DFT results

According to GGA-PBE, NbTiMo2 (Fm-3m) has a density of states within about 0.2 eV of the Fermi level of 1.155 states/eV per atom and a mean Fermi velocity of 4.901 10⁵ m/s. At the LDA+SOC level, La3YN (Pm-3m) (remark: doubtful: it includes the strain energy of another functional's geometry) shows a formation energy of -0.61 eV per atom. According to r²SCAN, Sr3SnTe4 (Pm-3m) has a formation energy of -1.57 eV per atom. At the GGA-PBEsol level, diamond-cubic Ge (Fd-3m) shows a volume of 22.8 Å³ per atom. Measurements on it find a volume of 22.63 Å³/atom (diffraction). At the GGA-PBEsol level, Hf2ZrC2N (P-3m1) shows a density of 11.10 g/cm³, a mean distance to the nearest neighbour of 2.273 Å, a lattice constant a of 3.248 Å, a lattice constant c of 7.963 Å and a mean distance from the Zr site to its 6 nearest neighbours of 2.338 Å. According to PET-OMAD-S (machine-learned potential), ZrMoGe2 (R-3m) has a volume of 17.9 Å³ per atom. According to GGA-PBEsol, SrMg2N2 (P-3m1) has an elastic constant C13 of 53.49 GPa, an elastic constant C33 of 185.2 GPa, an elastic constant C44 of 84.60 GPa, a Poisson's ratio (Hill average) of 0.202, a longitudinal speed of sound in a polycrystal of 7.190 km/s and a transverse speed of sound in a polycrystal of 4.396 km/s. According to PBEsol on HSE06 bands + spin-orbit coupling, InGaN2 (R-3m) (-2% biaxial strain in the (0001) plane) has an electron mobility at 300 K (mean over directions) of 703.0 cm²/(V s), an electron mobility at 300 K (in the strained plane, on average) of 687.6 cm²/(V s), an electron mobility at 300 K (normal to the strained plane) of 733.6 cm²/(V s), a hole mobility at 300 K (mean over directions) of 71.30 cm²/(V s) and a hole mobility at 300 K (in the strained plane, on average) of 87.58 cm²/(V s). At the LDA level, Pb (Im-3m) shows a calculated band gap of 0.00 eV. Experimentally, Pb (Fm-3m) has a band gap of 0 eV (a metal, no gap). According to rVV10, Na (Im-3m) (+0.5% biaxial strain in the (110) plane) has a volume of 34.8 Å³ per atom. Measurements on unstrained Na (Im-3m) find a volume of 39.49 Å³/atom (293 K, diffraction). According to PET-OMAD-S (machine-learned potential), CsCl-type RuAl (at 12 gigapascals) has a shear modulus (Hill average) of 117.3 GPa, a Young's modulus (Hill average) of 305.6 GPa, an elastic constant C11 of 369.8 GPa, an elastic constant C12 of 202.2 GPa, an elastic constant C44 of 147.0 GPa and a Poisson's ratio (Hill average) of 0.303. In experiments on RuAl (Pm-3m) at ambient pressure, the shear modulus is 106 GPa (polycrystal, experimental column of Table 8), the Young's modulus is 267 GPa and the Poisson's ratio is 0.28 (polycrystal, experimental column of Table 8). According to GGA-PBEsol, Os (P6_3/mmc) (at 4.5 gigapascals) has a lattice constant a of 2.719 Å, a lattice constant c of 4.297 Å, a density of 22.97 g/cm³, a mean distance to the nearest neighbour of 2.661 Å, a shortest distance from Os to its first shell of neighbours of 2.661 Å and a longest distance from Os to its first shell of neighbours of 2.719 Å. Measurements on Os (P63/mmc) at ambient pressure find a = 2.734, c = 4.32 Å (299 K). Measurements on Os (hcp, P63/mmc) at ambient pressure find a density of 22.7 g/cm³. According to PET-OMAD-S (machine-learned potential), MgAgP (F-43m) has a formation energy of -0.18 eV per atom. At the MACE-MPA-0 (machine-learned potential) level, Mo (Im-3m) (at 5 GPa) shows a volume of 15.4 Å³ per atom. In the lab, Mo (Im-3m) at ambient pressure shows a volume of 15.57 Å³/atom (diffraction). At the LDA level, rock-salt AgCl (Fm-3m) (at 4 GPa) shows a hole mass (harmonic mean over directions) of 0.538 m_e, a shear modulus (Hill average) of 8.47 GPa, a Young's modulus (Hill average) of 24.64 GPa, an elastic constant C11 of 135.2 GPa and an elastic constant C12 of 67.48 GPa. Experimentally, AgCl (Fm-3m) at ambient pressure has a Young's modulus of 20 GPa, a C11 of 60.1 GPa (single crystal, 293 K, ultrasonic) and a C12 of 35.8 GPa (295 K). Experimentally, AgCl (rocksalt, Fm-3m) at ambient pressure has a shear modulus of 8.1 GPa. At the GGA-PBEsol level, β-CoAl shows a lattice constant a of 2.823 Å, a density of 6.343 g/cm³, a mean distance to the nearest neighbour of 2.445 Å, a shortest distance from Co to its first shell of neighbours of 2.445 Å and a longest distance from Co to its first shell of neighbours of 2.445 Å. Experimentally, it has a = 2.854 Å (β) and a density of 6.07 g/cm³ (pycnometric). According to PET-OMAD-S (machine-learned potential), rock-salt TiN (at 7.5 gigapascals) (remark: without LO-TO splitting) has a highest zone-center phonon frequency of 555 cm⁻¹. At the PBEsol on HSE06 bands + spin-orbit coupling level, 3C-SiC (F-43m) shows an electron mobility at 300 K (mean over directions) of 2070 cm²/(V s), an electron mobility at 300 K (in the strained plane, on average) of 2070 cm²/(V s), an electron mobility at 300 K (normal to the strained plane) of 2070 cm²/(V s), a hole mobility at 300 K (mean over directions) of 167.5 cm²/(V s), a hole mobility at 300 K (in the strained plane, on average) of 167.5 cm²/(V s) and a hole mobility at 300 K (normal to the strained plane) of 167.5 cm²/(V s). In the lab, SiC (F-43m) shows an electron mobility of 1000 cm²/(V s) (3C, low field) and a hole mobility of 100 cm²/(V s) (295 K, Hall mobility). According to GGA-PBEsol, rhombohedral Al4C3 (R-3m) (+1.5% [0001] uniaxial strain) has a volume of 11.6 Å³ per atom. Experiment gives unstrained Al4C3 (R-3m) a volume of 11.42 Å³/atom (diffraction). According to GGA-PBEsol, ordered Mg0.5Zn0.5O (P-6m2) (-2% [1-100] uniaxial strain) has a longitudinal speed of sound in a polycrystal of 6.857 km/s, a transverse speed of sound in a polycrystal of 3.355 km/s and an elastic Debye temperature of 502.6 K. At the GGA-PBEsol level, AlB3N4 (P-4m2) (-2.25% biaxial strain in the (100) plane, other dimensions held) shows a mean distance to the nearest neighbour of 1.594 Å, a shortest distance from Al to its first shell of neighbours of 1.789 Å and a longest distance from Al to its first shell of neighbours of 1.799 Å. At the r2SCAN+rVV10 level, ordered AlP0.5Sb0.5 (P-4m2) shows a volume of 24.5 Å³ per atom. According to GGA-PBE, GaBP2 (P3m1) has a lowest optical phonon at the zone centre (negative if imaginary) of 143.8 cm⁻¹. At the PET-MAD-S 1.6 (machine-learned potential) level, niccolite (NiAs) (at 5 gigapascals) (remark: without LO-TO splitting) shows a highest zone-center phonon frequency of 317 cm⁻¹.